Computed values

compound & space group & expt. & method & cell volume per atom [Å3/atom] \\
\hline
LiSrAs & P$\bar{6}$m2, hexagonal & LiSrAs (Pnma): volume 23.13 Å³/atom (295 K, diffraction) & SCAN & 24 \\